* intermetallic Hf₂Ti₂Al₃ (#191): PBEsol+DMFT largest local d moment surviving at long times in the paramagnet 0.179 μB, maximum instantaneous local moment of a d shell 1.637 μB, mass enhancement m*/m 1.134
* ordered Ga₀.₆Al₀.₄P₀.₄Sb₀.₆ (#160), -0.5% biaxial strain in the (0001) plane: GGA-PBEsol lowest ω_opt(Γ) (< 0 if imaginary) 34.49 cm^-1
* ordered Ba₀.₅Ca₀.₅O (#194): HSE B_0 90 GPa
* LaZrB₄ (lanthanum zirconium boride) (#191): HSE (remark: doubtful: it includes the strain energy of another functional's geometry) ΔE_f -0.7 eV/atom
* Ga₂InP₂As (#119): GGA-PBEsol (remark: without LO-TO splitting) highest-frequency Γ mode without LO–TO splitting 347 cm^-1
* intermetallic TaMoCoPt (#2): GGA-PBEsol unit-cell edge length a 3.804 Å, b 3.827 Å, length of lattice vector c 3.921 Å, mass per unit volume 15.44 g/cc, average nearest-neighbor distance ⟨d_NN⟩ 2.696 Å, mean interatomic distance between molybdenum and its 12 nearest neighbouring atoms 2.723 Å
* CaHgI2 (R-3m), +1.5% biaxial strain in the (11-20) plane: rev-vdW-DF2 cell volume per atom 43 Å³/atom
* titanium trisulfide (#11): DFT-LDA (remark: doubtful: differences from other cells or methods may come from unequal k-meshes, smearings or other settings) frequency of the highest optical mode at Γ in the computed cell 520.0 cm^-1
* ordered Sc₀.₂₅In₀.₂₅Al₀.₅N (#160): vdW-DF-cx hole effective mass (harmonic mean over directions) 0.683 m₀
* intermetallic MnRh₂Al₃ (#123), +1.5% biaxial strain in the (001) plane, other dimensions held: LDA (VWN) magnetization M 0.4 μB per atom
* ordered TaAs₁.₂₅P₀.₇₅ (#1): GGA-PBEsol cell volume per atom 17 Å³/atom
* CaIrRuSi₂ (calcium iridium ruthenium silicide) (#119): PET-OMAD-S (machine-learned potential) (remark: without LO-TO splitting) highest-frequency Γ mode without LO–TO splitting 404 cm^-1
* nickel monosilicide (#59), +1.12% shear strain between [001] and [010]: GGA-PBEsol lowest ω_opt(Γ) (< 0 if imaginary) 181.7 cm^-1
* 2H delafossite copper aluminum oxide, at 12 GPa: r²SCAN ΔV/V_0 -5.681 %
* RuSbAs (#31): GGA-PBEsol cell volume per atom 19 Å³/atom
* intermetallic Ru₃CuAl₄ (#47): HSE theoretical band-gap energy 0.0 eV
* ZnLiSbO₄ (#82): r²SCAN+rVV10 (remark: doubtful) hole effective mass (harmonic mean over directions) 1.314 m₀
* intermetallic YAuNi (#74): HSE12s+SOC (remark: doubtful: it relaxed to a cell whose proportions differ from the given one's by over 8%) cell volume per atom 18 Å³/atom
* Hg3Se2Te (Imm2), on the lattice of Cd3Se2Te: HSE theoretical band-gap energy 0.0 eV
* ZnHg₅S₅Te (#8): HSE m_e* 0.20 m₀
* Mg₂PN₃ (#36): r²SCAN unit-cell edge length a 9.723 Å, b 5.653 Å, length of lattice vector c 4.707 Å, mass per unit volume 3.122 g/cc, average nearest-neighbor distance ⟨d_NN⟩ 1.780 Å, mean interatomic distance between phosphorus and its 4 nearest neighbouring atoms 1.653 Å; vs measured: a = 9.705 Å (powder X-ray diffraction, on the paper's own axes)
* Sc2P (P4/nmm): r²SCAN ΔE_f -1.2 eV/atom
* InAl2N3 (Imm2), +1.2% biaxial strain in the (001) plane: GGA-PBEsol cell volume per atom 12 Å³/atom
* copper tantalum selenide (#215), on the lattice of Cu3AsSe4: evGW@r²SCAN theoretical band-gap energy 0.8 eV; vs measured: unstrained Cu3TaSe4 (P-43m): band gap = 2.36 eV (powder, optical measurement)